| Compound | Space group | System | experiment | Method | Remark | Result |
|---|---|---|---|---|---|---|
| Rb2InBiBr6 | Fm-3m | - | - | PBEsol | - | 50th-percentile optical transition energy 2.140 eV |
| Sr₂Mg₂ZnCu₃Si₄ | Cm, no. 8 | - | - | PBEsol | - | Debye temperature from elastic constants 414.6 K |
| CsCl-type AgSc | - | - | - | LDA | - | calculated VBM–CBM gap 0.00 eV |
| VPd₇ intermetallic | I4/mmm, no. 139 | - | - | PBEsol | - | near-Fermi-level density of states (DOS, window half-width ≈ 0.2 eV) 1.034 states/eV per atom |
| TiTaGaC | P-3m1 | - | - | WC | - | near-Fermi-level density of states (DOS, window half-width ≈ 0.2 eV) 0.297 states/eV per atom |
| Ba₃SiSe | Imma, no. 74 | - | - | SG4 | without LO-TO splitting | highest phonon wavenumber at q = 0 (without LO–TO splitting) 200 cm⁻¹ |
| Ni₄Ru₃Al intermetallic | Pmmm, no. 47 | - | - | r²SCAN | - | near-Fermi-level density of states (DOS, window half-width ≈ 0.2 eV) 1.117 states/eV per atom |
| TaPt₃ intermetallic | Pmmn, no. 59 | - | - | HSE06 | - | bulk modulus B 289 GPa |
| AuPbSeF | P4/nmm, no. 129 | - | - | PBEsol | - | Debye temperature from elastic constants 189.3 K |
| Ca₂Y₄Au₄ZnAgIn₆ | Imm2, no. 44 | - | - | HSE06 | - | near-Fermi-level density of states (DOS, window half-width ≈ 0.4 eV) 0.287 states/eV per atom |
| cesium manganese bromide (CsMnBr₃) | P6₃/mmc, no. 194 | -1% biaxial strain in the (0001) plane | - | r²SCAN | not the ground state | electron band mass 1.44 m_0 |
| La₂NiZn₃ intermetallic | Pmm2, no. 25 | - | - | optB88-vdW | - | V/N 21.3 Å³/atom |
| LiKSO4 | I-4 | - | - | B1WC | - | calculated E_g^dir 7.207 eV |
| C₆H₅N₃OTe | P2₁, no. 4 | at 6 GPa | - | HSE06+D3(BJ) | - | calculated VBM–CBM gap 2.26 eV |
| InBPSb | P-4m2 | - | - | PBEsol | - | calculated VBM–CBM gap 0.00 eV |
| copper zinc tin sulfide (Cu₂ZnSnS₄) | Ama2, no. 40 | - | Cu2ZnSnS4 (I-4): formation enthalpy -468 kJ/mol (at 298 K, by reaction calorimetry from simple sulphides) | r²SCAN | - | ΔH_f -0.49 eV/atom |
| wolframite InTaO₄ | - | -1% biaxial strain in the (001) plane | - | r²SCAN | - | strain-induced change in total energy 2.584 meV atom⁻¹; mean in-plane stress (negative in compression) -3.145 GPa |
| chromium rhodium sulfide (CrRh₂S₄) | Fd3̄m, no. 227 | - | - | PBEsol | - | near-Fermi-level density of states (DOS, window half-width ≈ 0.4 eV) 0.616 states/eV per atom; highest spin moment of any atom 2.582 Bohr magnetons |
| InAl₃PSb₃ | R3m, no. 160 | on the lattice of GaAl3PSb3 | - | MS2 | - | calculated VBM–CBM gap 0.84 eV |
| Ru3PtAl4 | R-3m | -1.5% biaxial strain in the (0001) plane | - | r²SCAN | - | calculated VBM–CBM gap 0.00 eV |
| Rb₂SiH₆ | Fm3̄m, no. 225 | - | - | r²SCAN+D3(BJ) | - | calculated VBM–CBM gap 2.63 eV |
| CeNF | R-3m | +5.4% shear strain between [1-100] and [0001] | - | HSE06 | doubtful | electron band mass 4.69 m_0 |
| copper silver bismuth oxide (CuAgBiO₃) | Pc, no. 7 | - | - | PBEsol | - | G_VRH 25.06 GPa; E_Hill 67.89 GPa; Voigt-Reuss-Hill Poisson ratio ν_VRH 0.355; longitudinal sound velocity v_l (polycrystalline) 3.619 km s⁻¹; transverse wave speed c_T in a polycrystalline solid 1.717 km s⁻¹; Debye temperature from elastic constants 238.9 K |
| Sb2InSn | Cmmm | - | - | MACE-MPA-0 (machine-learned potential) | - | Debye temperature from elastic constants 185.3 K |